Calculated properties

Compound	Space group	System	Theory	Remark	Result	experimental value
FeMoPPb	Pm	-	vdW-DF-C09	-	density of states N(E) averaged over approximately EF ± 0.2 eV 0.540 states/eV per atom; spin polarization around the Fermi energy -22.97 %; maximum site-projected spin moment 1.043 μ_B	-
TiTaO4	I-4m2	-	r2SCAN meta-GGA	-	density of states N(E) averaged over approximately EF ± 0.2 eV 0.444 states/eV per atom; spin polarization around the Fermi energy 85.18 %; maximum site-projected spin moment 0.681 μ_B	-
δ-hafnium mononitride	-	-	DFT-LDA	-	density of states N(E) averaged over approximately EF ± 0.2 eV 0.293 states/eV per atom; avg. Fermi velocity vF 11.27 10⁵ m/s; shear modulus (VRH average) 177.7 GPa; Young's modulus (Voigt–Reuss–Hill average) 447.5 GPa; C11 690.2 GPa; C12 119.6 GPa	shear modulus = 141 GPa (isotropic average), Young's modulus = 530 GPa (fcc), C11 = 679 GPa (295 K, neutron scattering), C12 = 119 GPa (rock salt)
CaF2-type cobalt disilicide	-	-	DFT (PBE)	-	density of states N(E) averaged over approximately EF ± 0.2 eV 0.350 states/eV per atom; avg. Fermi velocity vF 7.389 10⁵ m/s; shear modulus (VRH average) 66.01 GPa; Young's modulus (Voigt–Reuss–Hill average) 176.4 GPa; C11 237.9 GPa; C12 149.6 GPa	Young's modulus = 160 GPa, C11 = 225 GPa (single crystal, 298 K, ultrasonic), C12 = 138 GPa (single crystal, 298 K, ultrasonic)
Cu3FeSi4	R3	-	DFT (PBE)	-	density of states N(E) averaged over approximately EF ± 0.2 eV 0.445 states/eV per atom	-
La2CoSnO6	P4/mmm	-	vdW-DF-C09	doubtful: the k-mesh, or the interpolation on it, may be too coarse	density of states N(E) averaged over approximately EF ± 0.2 eV 0.171 states/eV per atom; spin polarization around the Fermi energy -19.27 %	-
TiWRu2	P4/mmm	-1.5% biaxial strain in the (001) plane	PW91	-	density of states N(E) averaged over approximately EF ± 0.2 eV 0.702 states/eV per atom; avg. Fermi velocity vF 4.759 10⁵ m/s	-
Mn2FePtNi4	Pmm2	-	r2SCAN meta-GGA	-	density of states N(E) averaged over approximately EF ± 0.2 eV 0.547 states/eV per atom; spin polarization around the Fermi energy -44.95 %; maximum site-projected spin moment 3.757 μ_B	-